At the r2SCAN+rVV10 level, gamma-In2Se3 shows an enthalpy of formation of -0.67 eV atom⁻¹. Experiment gives In2Se3 (R3m) a formation enthalpy of -275.8 kJ/mol, or -0.5717 eV/atom (recommended value from an assessment of experiments). According to r²SCAN, Ta3CAs (space group Cmcm) (non-spin-polarized) has an atomic volume of 14.7 A^3/atom. According to vdW-DF-cx, NbTe3 (space group P2_1/m) has a crystallographic density Dx of 7.47 g/cm³, a signed distance to the hull of all other phases (positive above) of 65 meV atom⁻¹ and a D(EF) of 0.43 per eV per atom. According to r2SCAN, from the elastic constants, SnGe2O6 (space group C2/c) has a compressional wave speed in the polycrystal of 5.38 km/s, a transverse elastic wave velocity vt of the polycrystalline material of 3.18 km/s and a Debye temperature (TD) derived from the elastic tensor of 441 K. At the GGA-PBEsol level, Nb2RuB2 (space group P4/mnc) shows an enthalpy of formation of -0.67 eV atom⁻¹. At the r²SCAN level, K3AlO3 (space group C2/m) shows a crystallographic density Dx of 2.66 g/cm³, a signed distance to the hull of all other phases (positive above) of -20 meV atom⁻¹ and a cohesive energy Ec of 4.27 eV atom⁻¹. At the r²SCAN level, the (104) surface of NaBi3O4I2 (space group Amm2) shows a surface energy σ of 0.44 J/m². At the HSE level, NaAsO2NH (space group R-3) shows a calculated band gap of 5.47 eV. According to r²SCAN, a (001)-oriented BaRhSn surface (space group P4/nmm) has a surface energy σ of 0.21 J/m². According to r²SCAN, Co2P (space group Pnma) (non-spin-polarized) has a calculated band gap of 0.00 eV. According to r2SCAN (on a learned potential's structures, which DFT didn't relax again where its forces were small, with any size correction from that potential's own relaxations), Ruddlesden-Popper Ba2PbO4 (space group I4/mmm) has an Em(V_O) along the lowest-barrier path of 0.29 eV. At the r2SCAN, against HSE06's band edges level, aluminum on the titanium site (AlTi) in Y2Ti3O9 (space group Pnma) shows a donor depth below Ec of 3.06 eV, a defect acceptor level above the valence band edge of 0.95 eV and a distance of the deepest charge transition level from the closer band edge of 0.95 eV. According to r²SCAN, BaZn2O3 (space group Immm) has a crystallographic density Dx of 6.59 g/cm³, a signed distance to the hull of all other phases (positive above) of 23 meV atom⁻¹ and a cohesive energy Ec of 4.28 eV atom⁻¹. According to HSEsol, Lu3SbO7 (space group Cmcm) has an enthalpy of formation of -3.13 eV atom⁻¹. According to r²SCAN, the (100) surface of TiIrSn (space group F-43m) has a surface energy σ of 1.57 J/m². At the GGA-PBEsol level, a (101)-oriented V6Si5 surface (space group Ibam) shows a vacuum work function of 4.40 eV.